Computed values

HLE17 predicts that MgNb2B6 (P6/mmm) has a DOS within ~0.2 eV of E_F of 0.181 states/eV per atom.
BLYP gives CoNi3Se4 (P-43m) a DOS within ~0.2 eV of E_F of 0.757 states/eV per atom, a spin polarization near the Fermi level of 33.96 % and a largest single-site spin moment (m_max) of 1.037 μB.
r2SCAN gives PdCo3B2 (Fmm2) a DOS within ~0.2 eV of E_F of 0.632 states/eV per atom, a spin polarization near the Fermi level of -62.20 % and a largest single-site spin moment (m_max) of 1.497 μB.
PBEsol+SOC gives FeNiGa2 (P4/mmm) a DOS within ~0.2 eV of E_F of 0.523 states/eV per atom.
r2SCAN gives Nb5Ru (Cmmm) ([001]–[100] shear strain: +3%) a DOS within ~0.2 eV of E_F of 0.743 states/eV per atom, a strain energy of 2.236 meV atom⁻¹ and a tangential stress of 1.275 GPa.
HSE12 gives Ru7Co (Fm-3m) (+0.8% biaxial strain in the (001) plane) a DOS within ~0.2 eV of E_F of 0.730 states/eV per atom, a strain energy of 3.135 meV atom⁻¹ and a mean in-plane normal stress in the tension-positive convention of 4.766 GPa.
LDA gives IrNi3Cu4 (Cmm2) a DOS within ~0.2 eV of E_F of 1.299 states/eV per atom, a spin polarization near the Fermi level of -21.78 % and a largest single-site spin moment (m_max) of 0.195 μB.
PBEsol gives Ni5GaP (P4/mmm) a DOS within ~0.2 eV of E_F of 0.182 states/eV per atom.
PBEsol gives Cu3Co4Ru (Cm) a DOS within ~0.2 eV of E_F of 0.967 states/eV per atom, a spin polarization near the Fermi level of -56.39 % and a largest single-site spin moment (m_max) of 1.712 μB.
PBEsol gives BaSc2FeO6 (R-3) a DOS within ~0.2 eV of E_F of 0.541 states/eV per atom, a spin polarization near the Fermi level of -100 % and a largest single-site spin moment (m_max) of 1.697 μB.
PBEsol gives Co2Pt2NiAl (C2/m) (+1.5% uniaxial strain along [001]) a DOS within ~0.2 eV of E_F of 1.092 states/eV per atom, a spin polarization near the Fermi level of -58.32 %, a largest single-site spin moment (m_max) of 1.536 μB, a strain energy of 2.061 meV atom⁻¹ and a uniaxial stress σ (positive in tension) of 3.538 GPa.
OFR2 predicts that Au2Ge (Fm-3m) (at the lattice parameters of Au2Si) has a DOS within ~0.2 eV of E_F of 0.362 states/eV per atom and a mean carrier speed at the Fermi energy of 11.29 10⁵ m/s.
PBEsol gives IrRu4Ag3 (P3m1) (at the lattice parameters of IrCo4Ag3) a DOS within ~0.2 eV of E_F of 0.629 states/eV per atom.
HISS gives CaMg3La2Pt4 (C222) a DOS within ~0.2 eV of E_F of 0.412 states/eV per atom.
When Ni3Co (alloy, Fm-3m) is measured, the ordered moment is 1.9 μB (for Co, neutron diffuse scattering). r2SCAN predicts that Ni3Co (P63/mmc) has a DOS within ~0.2 eV of E_F of 1.269 states/eV per atom, a spin polarization near the Fermi level of -78.78 %, a largest single-site spin moment (m_max) of 2.073 μB and an orbital moment of the most magnetic element of 0.061 μB.
HSE12s gives FePdAl2 (P4/mmm) (on the lattice of FeNiAl2) a DOS within ~0.2 eV of E_F of 0.167 states/eV per atom and a mean carrier speed at the Fermi energy of 8.357 10⁵ m/s.
r2SCAN predicts that Y2FeAu (P4/mmm) (biaxially strained by -0.75% in the (001) plane) (remark: doubtful) has a DOS within ~0.2 eV of E_F of 0.871 states/eV per atom, a spin polarization near the Fermi level of -24.97 %, a largest single-site spin moment (m_max) of 2.647 μB, a strain energy of 1.087 meV atom⁻¹ and a mean in-plane normal stress in the tension-positive convention of -1.024 GPa.
mBEEF gives MnPd2PtNi4 (P4/mmm) a DOS within ~0.2 eV of E_F of 0.884 states/eV per atom, a spin polarization near the Fermi level of -62.29 % and a largest single-site spin moment (m_max) of 3.920 μB.
PBEsol+SOC gives Pb3SnO (Pm-3m) a DOS within ~0.2 eV of E_F of 0.270 states/eV per atom.
PBEsol predicts that ScAuAl (P-62m) (at the lattice parameters of ScAuIn) has a DOS within ~0.2 eV of E_F of 0.352 states/eV per atom.
HSE06 gives bcc tantalum a DOS within ~0.2 eV of E_F of 1.067 states/eV per atom and a mean carrier speed at the Fermi energy of 7.098 10⁵ m/s.
r2SCAN gives La2Fe2O3S2 (I4/mmm) ([110] axis strained uniaxially by +2.4%) (remark: doubtful: two programs disagree under PBEsol) a DOS within ~0.2 eV of E_F of 0.272 states/eV per atom, a spin polarization near the Fermi level of -99.87 % and a uniaxial stress σ (positive in tension) of 3.883 GPa.
HSE06 gives YAu3Si2 (P6/mmm) a DOS within ~0.2 eV of E_F of 0.261 states/eV per atom.
HSE06 predicts that SnGe2 (P6222) has a DOS within ~0.2 eV of E_F of 0.440 states/eV per atom.
HSE06 predicts that InBiSe2 (P4/mmm) (remark: doubtful) has a DOS within ~0.2 eV of E_F of 0.378 states/eV per atom and a mean carrier speed at the Fermi energy of 5.338 10⁵ m/s.
r2SCAN gives V5Co (Cmmm) (biaxially strained by -0.75% in the (001) plane) a DOS within ~0.2 eV of E_F of 0.908 states/eV per atom, a strain energy of 1.157 meV atom⁻¹ and a mean in-plane normal stress in the tension-positive convention of -1.519 GPa.
r2SCAN predicts that SrIr2O6 (P-31m) (+1.5% uniaxial strain along [0001]) has a DOS within ~0.2 eV of E_F of 0.556 states/eV per atom, a spin polarization near the Fermi level of 45.45 %, a largest single-site spin moment (m_max) of 0.599 μB, a strain energy of 0.570 meV atom⁻¹ and a uniaxial stress σ (positive in tension) of 1.034 GPa.
LDA predicts that VCo2Ge (Fm-3m) has a DOS within ~0.2 eV of E_F of 1.385 states/eV per atom, a mean carrier speed at the Fermi energy of 1.640 10⁵ m/s, a spin polarization near the Fermi level of -17.58 % and a largest single-site spin moment (m_max) of 0.732 μB.
HSE06 gives TiSnS2Se2 (C2/m) a DOS within ~0.2 eV of E_F of 0.114 states/eV per atom.
PBEsol gives UPb2 (Cmmm) a DOS within ~0.2 eV of E_F of 2.212 states/eV per atom, a spin polarization near the Fermi level of 69.05 % and a largest single-site spin moment (m_max) of 2.380 μB.
TM gives Mo4GaGeC2 (P-6m2) ([0001] axis strained uniaxially by -1.5%) a DOS within ~0.2 eV of E_F of 0.531 states/eV per atom.
GAM predicts that W2Mo2CrN5 (P3m1) (-1.5% uniaxial strain along [0001]) has a DOS within ~0.2 eV of E_F of 0.696 states/eV per atom, a strain energy of 4.288 meV atom⁻¹ and a uniaxial stress σ (positive in tension) of -8.947 GPa.